Computed values

Ta2O5 (Cmmm), (010) surface, 19.5 Å film by DFT-r2SCAN => CBM depth below vacuum 4.49 eV [observed: Ta2O5 (phase not stated): electron affinity 3.3 eV]
MoS₄W (P6̄m2, no. 187), Sb_Mo, 25% Sb doping, +2.25% biaxial strain in the (0001) plane by PBE+D3(BJ) (remark: doubtful: the cells may be in different spin or electronic states, so their differences needn't come from the stated change) => calculated largest gap near EF 0.399 eV [observed: undoped MoS4W (alloy, P63/mmc): band gap 1.4 eV (photoluminescence at ambient conditions)]
La2YScO6 (R3) by SevenNet-l3i5+D3(BJ) (machine-learned potential) => Hill-averaged shear modulus GH 57.49 GPa, VRH Young's modulus 149.1 GPa, C11 252.8 GPa, C12 125.8 GPa, C13 75.16 GPa, C33 130.6 GPa
(112̄0)-oriented MgSe₂Zn surface (P3m1, no. 156), 8.2 Å slab by AM05 => ionization potential (IP) 6.11 eV
Cd2SiO4 (Pbam), (010) surface, 4.9 Å film by DFT (LDA) => ionization potential (IP) 5.06 eV
GaAlS3 (C2/m), (001) surface, 13.5 Å film by DFT-r2SCAN => specific surface energy 0.74 J m-2
AlAsIn₂P₂ (P3m1, no. 156), v_As⁰, 24 atoms per supercell by DFT-HSE06 => calculated largest gap near EF 0.426 eV, calculated occupied-unoccupied gap 0.000 eV
(110)-oriented cubic AsB surface, 20.4 Å slab by DFT-PBE => ionization potential (IP) 5.06 eV
(010)-oriented GeNi₂Si surface (P2₁/m, no. 11), 6.8 Å slab by WC (remark: doubtful: it includes the strain energy of another functional's geometry) => specific surface energy 1.95 J m-2
TiTaNbC3 (P3m1), Hf substituting for Ti, 1 in 4 by DFT-PBE => substitution energy -0.06 eV
(010)-oriented CdHg₂Te₃ surface (Imm2, no. 44), 20.8 Å slab by Stillinger-Weber (force field) => specific surface energy 0.42 J m-2
MgCdGa4O8 (F-43m) by DFT-PBEsol => εs 10.8
(010)-oriented AlAs₃Ga₂ surface (Imm2, no. 44), 18.1 Å slab by DFT-PBEsol => calculated lowest direct bandgap 1.172 eV
C15 ZrV2 (Fd-3m), neutral Zr-on-V antisite, 24-atom cell, V-rich by r2SCAN+rVV10 => defect formation energy 0.29 eV
B2 IrAl (Pm-3m), Fe substituting for Al, 1 in 16 by SCAN (remark: doubtful) => density of electronic states g(E) within roughly 0.4 eV on either side of the Fermi level 0.224 states/eV per atom, spin polarization near EF -20.78 %
(100)-oriented AsIn₂Sb surface (Pmn2₁, no. 31), 4.5 Å slab by PBE+D3(BJ) => calculated band gap 1.25 eV [observed: InAs0.50Sb0.50 (alloy, zinc blende, F-43m): band gap 0.11 eV (film, 5 K, magneto-infrared transmission)]